Calculated properties

At the LDA level, trigonal Si3CGe2 in P3m1, No. 156 (at p = 8 GPa) shows a DOS within ~0.2 eV of EF of 0.183 states/eV per atom.
According to LDA, orthorhombic Ga2AgAs2 in Cmmm, No. 65 (remark: doubtful: the k-mesh, or the interpolation on it, may be too coarse) has a DOS within ~0.2 eV of EF of 0.407 states/eV per atom.
According to rSCAN, hexagonal TaN in P6_3mc, No. 186 has a DOS within ~0.2 eV of EF of 0.194 states/eV per atom.
According to rev-vdW-DF2, rhombohedral Zr3Te4 in R-3m, No. 166 has a DOS within ~0.2 eV of EF of 0.757 states/eV per atom.
According to PW91, fcc Pt has a DOS within ~0.2 eV of EF of 1.783 states/eV per atom and a Fermi velocity averaged over the Fermi surface of 4.357 10⁵ m/s.
At the PBE level, cubic Mg2Sb in Fm-3m, No. 225 shows a DOS within ~0.2 eV of EF of 0.679 states/eV per atom and a Fermi velocity averaged over the Fermi surface of 7.467 10⁵ m/s.
At the PBEsol level, CaSi2 in Fm-3m shows a DOS within ~0.2 eV of EF of 0.444 states/eV per atom and a relative energy E_rel (reference: R-3m structure) of 872.4 meV/atom.
At the PBEsol level, orthorhombic Ti4ZrN5 in Immm, No. 71 shows a DOS within ~0.2 eV of EF of 0.393 states/eV per atom.
According to r2SCAN+D4, trigonal GaInPSb in P3m1, No. 156 has a DOS within ~0.2 eV of EF of 0.128 states/eV per atom.
At the LDA level, tetragonal InLi2Sb in P4/mmm, No. 123 shows a DOS within ~0.2 eV of EF of 0.290 states/eV per atom and a Fermi velocity averaged over the Fermi surface of 10.27 10⁵ m/s.
According to r²SCAN, tetragonal CoMnTi2 in P4/mmm, No. 123 (remark: doubtful) has a DOS within ~0.2 eV of EF of 0.386 states/eV per atom and a spin polarization near the Fermi level of 26.71 %.
At the WC level, tetragonal Sc2PN in P4/mmm, No. 123 shows a DOS within ~0.2 eV of EF of 0.081 states/eV per atom.
At the MS2 level, trigonal PdTe2 in P-3m1, No. 164 (at p = 1 GPa) shows a DOS within ~0.2 eV of EF of 0.479 states/eV per atom.
According to r²SCAN, orthorhombic TiHf3C4 in Pmmm, No. 47 (+2% equibiaxial strain in (001)) has a DOS within ~0.2 eV of EF of 0.125 states/eV per atom, an elastic strain energy of 16.25 meV/atom and a mean biaxial stress (tension positive) of 10.68 GPa.
According to PBEsol, hexagonal close-packed Os (at p = 6 GPa) has a DOS within ~0.2 eV of EF of 0.559 states/eV per atom and a Fermi velocity averaged over the Fermi surface of 8.144 10⁵ m/s.
According to PBEsol, FeB-type TiSi in Pnma (+2% uniaxial strain along [010], other dimensions held) has a DOS within ~0.2 eV of EF of 0.283 states/eV per atom.
According to rev-vdW-DF2, CrNiAs2Se6 in C2 (at 4 GPa) has a DOS within ~0.2 eV of EF of 0.294 states/eV per atom, a spin polarization near the Fermi level of -4.02 % and a largest single-site spin moment (m_max) of 2.278 μB.
At the r²SCAN level, orthorhombic Sn2Pb2Au in Ccc2, No. 37 (+2% equibiaxial strain in (001)) shows a DOS within ~0.2 eV of EF of 0.526 states/eV per atom, an elastic strain energy of 2.612 meV/atom and a mean biaxial stress (tension positive) of 0.784 GPa.
According to PW91, orthorhombic NiInCo2 in Cmmm, No. 65 (in the Co2PdNi lattice) has a DOS within ~0.2 eV of EF of 1.288 states/eV per atom, a Fermi velocity averaged over the Fermi surface of 2.209 10⁵ m/s, a spin polarization near the Fermi level of -65.23 % and a largest single-site spin moment (m_max) of 1.172 μB.
According to PBEsol, an isolated sheet of ReSSe (in the WSSe lattice) has a DOS within ~0.2 eV of EF of 1.101 states/eV per atom.
According to LAK, rhombohedral ZnCuSe2 in R3m, No. 160 (-1% equibiaxial strain in (0001)) has a DOS within ~0.2 eV of EF of 0.470 states/eV per atom and a Fermi velocity averaged over the Fermi surface of 4.421 10⁵ m/s.
At the WC level, tetragonal Fe2KAs2 in I4/mmm, No. 139 shows a DOS within ~0.2 eV of EF of 0.837 states/eV per atom, a spin polarization near the Fermi level of -65.77 % and a largest single-site spin moment (m_max) of 0.834 μB.
At the r²SCAN level, tetragonal Ga6PdCe in P4/mmm, No. 123 (-3% equibiaxial strain in (100)) (remark: doubtful: the average over energy may be far from the value at the Fermi level itself, and can even change the other way) shows a DOS within ~0.2 eV of EF of 0.631 states/eV per atom.
At the BLYP level, Al2Ru in Fm-3m shows a DOS within ~0.2 eV of EF of 0.447 states/eV per atom and a Fermi velocity averaged over the Fermi surface of 7.191 10⁵ m/s.
According to WC, AgTe2Se in I4/mmm (-3% uniaxial strain along [001]) has a DOS within ~0.2 eV of EF of 0.524 states/eV per atom, a Fermi velocity averaged over the Fermi surface of 7.235 10⁵ m/s and a uniaxial tensile stress (negative in compression) of -3.550 GPa.
According to optB88-vdW, tetragonal Nb2Ta2CN3 in I4/mmm, No. 139 (+3% equibiaxial strain in (001)) has a DOS within ~0.2 eV of EF of 0.493 states/eV per atom.
At the WC level, NiO in Fm-3m (remark: not the ground state) shows a DOS within ~0.2 eV of EF of 0.670 states/eV per atom, a Fermi velocity averaged over the Fermi surface of 3.081 10⁵ m/s, a spin polarization near the Fermi level of -0.19 % and a largest single-site spin moment (m_max) of 1.358 μB. As measured, NiO (Fm-3m) has an ordered moment of 1.94 μB (for Ni, at 2 K, by neutron diffraction, on a powder).
At the RPBE level, rhombohedral MoTi3ZrN5 in R3m, No. 160 (-0.8% equibiaxial strain in (0001)) shows a DOS within ~0.2 eV of EF of 0.370 states/eV per atom.
At the r²SCAN level, double perovskite WCoBa2O6 shows a DOS within ~0.2 eV of EF of 0.481 states/eV per atom, a spin polarization near the Fermi level of -100 % and a largest single-site spin moment (m_max) of 2.695 μB. Experiment gives it an ordered moment of 2 μB (cubic double perovskite, rock-salt ordered, powder, for Co, 2 K, neutron diffraction).
According to PBE+D3(BJ), trigonal ReNbSe2Te2 in P3m1, No. 156 has a DOS within ~0.2 eV of EF of 0.786 states/eV per atom and a spin polarization near the Fermi level of 4.06 %.
At the PBEsol level, monoclinic Pt3TiSi4 in Pm, No. 6 (-1.5% equibiaxial strain in (001)) (remark: doubtful: the average over energy may be far from the value at the Fermi level itself, and can even change the other way) shows a DOS within ~0.2 eV of EF of 0.571 states/eV per atom.
At the vdW-DF-cx level, InGa4PSb4 in R3m (+1% biaxial strain in the (10-10) plane) shows a DOS within ~0.2 eV of EF of 0.066 states/eV per atom.